Calculated properties

* BiSbO2Br2, sheet: LDA calculated band gap 1.71 eV
* vanadium molybdenum oxide (V₂MoO₈), substitutional Sn impurity at the vanadium site (Sn_V) (site 2 of 2) in a sheet, 1 in every 6 substituted: HSE06 (remark: doubtful) electron affinity χ 6.73 eV
* monoclinic hafnium titanium zirconium nitride (HfTi₂Zr₃N₄) in Cm, no. 8: PW91 DOS within ~0.4 eV of EF 0.591 states/eV per atom, ΔH_mix relative to Hf₃Zr₃N₄ (Cm) and Ti₃Zr₃N₄ (Cm) 12.78 meV/atom
* orthorhombic Pb₂ZrTiO₆ (PZT 50/50) in Pmm2, no. 25, substitutional In impurity at the Pb site (InPb), 1 in every 8 substituted: PBEsol total spin magnetic moment of the cell 1 Bohr magnetons, largest single-site spin moment (m_max) 0.147 Bohr magnetons
* tetragonal GeCS₄ in I4̄, no. 82, substitutional Sb impurity at the Ge site (SbGe), 1 in every 5 substituted: WC (remark: doubtful: it includes the strain energy of another functional's geometry) substitution energy E_sub 1.46 eV
* AlAs (aluminum arsenide), (110) surface, 10.0 Å thick: HSE06@PBE ionization potential (IP) 5.74 eV; vs experiment: AlAs (F-43m): ionisation energy 6 eV
* Nb (niobium), (110) surface, 7.0 Å thick: PBEsol DOS within ~0.2 eV of EF 1.381 states/eV per atom
* GaS (gallium(II) sulfide), two-dimensional structure: vdW-DF2 ionization potential (IP) 6.44 eV
* bismuth iridium niobium sulfide (BiIr₂NbS₈), neutral S vacancy defect (VS) (site 5 of 8) in a sheet, supercell size: 36 atoms: r2SCAN (remark: doubtful) electron affinity χ 5.82 eV
* SnSe₂ (tin diselenide), substitutional Bi impurity at the Sn site (BiSn) in a sheet, 25% Bi-doped: HSE03 calculated maximum bandgap in the neighbourhood of the Fermi energy 0.461 eV, calculated energy of the lowest unoccupied state relative to the highest occupied state 0.000 eV
* monoclinic CrBr₂ (chromium(II) bromide) in C2/m, no. 12, two-dimensional structure, 2-layer: PBE+D3(BJ) (remark: not the ground state) electron affinity χ 4.39 eV
* cubic cesium rubidium hydride (Cs₃RbH₄) in Pm3̄m, no. 221: PBE (remark: doubtful: it includes the strain energy of another functional's geometry) E_form -0.15 eV per atom
* ZrPtSi2 in Pmc21, (010) surface, 13.8 Å film: revPBE DOS within ~0.2 eV of EF 0.630 states/eV per atom
* monoclinic GeSi₃ in P2₁/m, no. 11: PBE d_min (non-H atoms only) 2.369 Å
* tetragonal intermetallic MnFe in P4/mmm, no. 123, (110) surface, 8.6 Å thick: MACE-MPA-0 (machine-learned potential) surface energy per unit area 2.83 J/m²
* elpasolite CLYC in Fm3̄m, no. 225, substitutional Tl impurity at the Cs site (TlCs), 1 in every 8 substituted: r2SCAN unit-cell parameter a 10.46 Å, average bond length at the dopant site (12 nearest neighbors) 3.660 Å, ΔV_atom/V_atom -0.824 %
* VSi3C4 in P3m1, B substituting for C (site 4 of 4), 1 in 16: BLYP DOS within ~0.4 eV of EF 0.288 states/eV per atom, degree of spin polarisation around EF 19.13 %, total spin magnetic moment of the cell 2.286 Bohr magnetons, largest single-site spin moment (m_max) 0.604 Bohr magnetons
* rhombohedral indium telluride (In₃Te₄) in R3̄m, no. 166, two-dimensional structure, 1L: PBE DOS within ~0.2 eV of EF 0.195 states/eV per atom
* rhombohedral Al₂CS in R3m, no. 160, (112̄0) surface, 10.2 Å thick: PET-MAD-S 1.6 (machine-learned potential) surface energy per unit area 1.12 J/m²
* rock-salt zirconium nitride, (001) surface, 4.6 Å thick: LDA calculated band gap 0.00 eV; vs experiment: bulk ZrN (Fm-3m): band gap 0 eV (a metal, no gap)
* hexagonal intermetallic Ni₃Sn in P6₃/mmc, no. 194: PBEsol E_form -0.24 eV per atom; vs experiment: formation enthalpy -93.8 kJ/mol (LT, 298 K)
* monoclinic NbTaAs₂Sb₂ in Cm, no. 8: PET-OMat-S (machine-learned potential) compression modulus 105 GPa
* 2H-aluminum phosphide, neutral Al vacancy defect (VAl), 36-atom supercell, Al-rich conditions: LDA (remark: doubtful: it includes the strain energy of another functional's geometry) formation energy E_f 5.28 eV
* orthorhombic cadmium mercury zinc telluride (CdHgZnTe₃) in Imm2, no. 44, (100) surface, 6.7 Å thick: PBEsol surface energy per unit area 0.28 J/m²